First-principles data

At the DFT-HSE06 level, ScKCs2Cl6 (R3) shows a calculated band gap of 5.75 eV.
According to DFT-HSE06, TmO3H3 (R3c) (remark: 4f levels left out) has a calculated band gap of 6.19 eV.
At the DFT-r2SCAN level, Eu4CaBr4F6 (I4/mmm) shows a calculated band gap of 1.21 eV.
At the DD-r2SCANH with spin-orbit coupling level, K2PdBr6 (Fm-3m) shows a calculated band gap of 1.56 eV.
At the DFT-HSE06 level, ordered NbI3.5Cl0.5 (Cc) shows a calculated band gap of 1.28 eV.
At the PBE0 level, Hf2SrBa2O7 (I4/mmm) shows a calculated band gap of 5.93 eV.
At the DD-r2SCANH with spin-orbit coupling level, rhombohedral CsGeCl3 (R3m) shows a calculated band gap of 3.22 eV.
According to DFT-HSE06, half-Heusler MgNaP has a calculated band gap of 2.36 eV.
At the DFT-r2SCAN level, CePtCu4 (F-43m) shows a calculated band gap of 0.00 eV.
At the HSEsol level, RaCd2As2 (Pnma) shows a calculated band gap of 0.47 eV.
At the DFT-HSE06 level, K2Se (Pnma) shows a calculated band gap of 2.96 eV.
According to DFT-HSE06, TiCa2O4 (Fddd) has a calculated band gap of 5.27 eV.
At the DFT-HSE06 level, SrLi4As2 (R-3m) shows a calculated band gap of 1.46 eV.
At the DFT-r2SCAN level, Mo2Y2O7 pyrochlore shows a calculated band gap of 0.00 eV.
According to DFT-HSE06, ZnMg2N2 (C2/m) has a calculated band gap of 1.51 eV.
At the DFT-r2SCAN level, Ca (P4_132) shows a calculated band gap of 0.00 eV. When Ca (Fm-3m) is measured, the band gap is 0 eV (a metal, no gap).